[HSE] ScAuO₂ in P6₃/mmc: theoretical least direct gap = 2.97 eV, theoretical band gap with spin-orbit coupling = 2.71 eV
[HSE] KPrPdO3 in C2/m (remark: 4f levels left out): theoretical least direct gap = 2.56 eV
[HSE] Lu₄Ba₃O₉ in R3: theoretical least direct gap = 5.00 eV, theoretical band gap with spin-orbit coupling = 4.96 eV; vs experiment: band gap 5.64 eV (powder, diffuse reflectance)
[HSE] SnInTe in R3̄m: theoretical least direct gap = 0.33 eV, theoretical band gap with spin-orbit coupling = 0.20 eV
[HSE] spinel Al₂CdO₄: theoretical least direct gap = 4.52 eV
[HSE06+D3] Hg3SiO2F6 in P-3m1: theoretical least direct gap = 3.79 eV, theoretical band gap with spin-orbit coupling = 3.66 eV, density = 6.87 g/cm³, energy above competing phases = -82 meV/atom
[r2SCAN+U] Pt₃NiO₆ in Cmmm: theoretical least direct gap = 0.51 eV, theoretical band gap with spin-orbit coupling = 0.40 eV
[HSE] In₂GeTe in I4̄2d: theoretical least direct gap = 0.39 eV, theoretical band gap with spin-orbit coupling = 0.21 eV, density = 5.45 g/cm³, energy above competing phases = 10 meV/atom
[HSE] Zn₂GeSe₄ in I4̄2m: theoretical least direct gap = 2.53 eV
[HSE] RhSc₃O₆ in R3̄: theoretical least direct gap = 3.86 eV
[HSE] MoCa₂O₅ in C2: theoretical least direct gap = 4.57 eV, theoretical band gap with spin-orbit coupling = 4.51 eV, density = 3.52 g/cm³, energy above competing phases = 56 meV/atom
[HSE] Mg3ZnTe4 in I-42m: theoretical least direct gap = 2.93 eV, theoretical band gap with spin-orbit coupling = 2.64 eV
[HSE] Li₂Mn₂C₁₂O₁₂·2H₂O in P2₁/c: theoretical least direct gap = 4.19 eV
[HSE] CaSc2Te4 in R-3m: theoretical least direct gap = 2.36 eV, theoretical band gap with spin-orbit coupling = 1.31 eV
[HSE] MgLa₂O₂Se₂ in P4̄m2: theoretical least direct gap = 3.66 eV, theoretical band gap with spin-orbit coupling = 3.55 eV, density = 5.36 g/cm³, energy above competing phases = 48 meV/atom
[HSE] AlGa₃O₆ in Cm: theoretical least direct gap = 4.65 eV, theoretical band gap with spin-orbit coupling = 4.61 eV, density = 5.41 g/cm³, energy above competing phases = 5 meV/atom; vs experiment: Al0.5Ga1.5O3 (alloy, monoclinic beta, C2/m): band gap 5.15 eV (film, XPS energy loss onset)
[HSE] CdMgBaSe₃ in Cmcm: theoretical least direct gap = 2.81 eV, theoretical band gap with spin-orbit coupling = 2.71 eV
[HSE] PrTeI in Pmmn (remark: 4f levels left out): theoretical least direct gap = 2.42 eV, theoretical band gap with spin-orbit coupling = 2.13 eV
[HSE] AlGeSe in R3̄m: theoretical least direct gap = 1.45 eV, theoretical band gap with spin-orbit coupling = 1.27 eV
[HSE] Ga₃ScS₆ in R3: theoretical least direct gap = 2.21 eV, theoretical band gap with spin-orbit coupling = 1.97 eV
[HSE] BeMgGe₂As₄ in I4̄: theoretical least direct gap = 1.51 eV, theoretical band gap with spin-orbit coupling = 1.16 eV
[HSE] GeSi2Se6 in Fdd2: theoretical least direct gap = 2.79 eV
[HSE] LiGeTaO₅ in C2/c: theoretical least direct gap = 5.52 eV, theoretical band gap with spin-orbit coupling = 5.48 eV, density = 5.63 g/cm³, energy above competing phases = -19 meV/atom
[HSE] BaS in Pm3̄m: theoretical least direct gap = 2.51 eV, theoretical band gap with spin-orbit coupling = 2.43 eV; vs experiment: BaS (Fm-3m): band gap 3.88 eV; BaS (NaCl structure, Fm-3m): smallest direct gap 3.94 eV (2 K, at X)
[HSE] NaCH₂ON₅·2H₂O in C2/c: theoretical least direct gap = 5.06 eV
[r2SCAN+U+rVV10] BaMnTeO6 in P312: theoretical least direct gap = 3.04 eV, theoretical band gap with spin-orbit coupling = 2.98 eV
[HSE] LiAuS in Fddd: theoretical least direct gap = 2.22 eV, theoretical band gap with spin-orbit coupling = 1.90 eV
[HSE06+D3] CdHgSeS in R3m: theoretical least direct gap = 0.74 eV, density = 6.70 g/cm³, energy above competing phases = 23 meV/atom
[HSE] Ge₄As₂Te₇ in R3̄m: theoretical least direct gap = 0.44 eV, theoretical band gap with spin-orbit coupling = 0.19 eV
[HSE] ZnBaO₂ in P3₁21: theoretical least direct gap = 3.96 eV
[B3LYP] Al₂Cu₂Se₃S in C2: theoretical least direct gap = 2.64 eV, theoretical band gap with spin-orbit coupling = 2.61 eV, density = 4.25 g/cm³, energy above competing phases = 6 meV/atom
[HSE] Na₂Te₂O₇ in Imma: theoretical least direct gap = 2.71 eV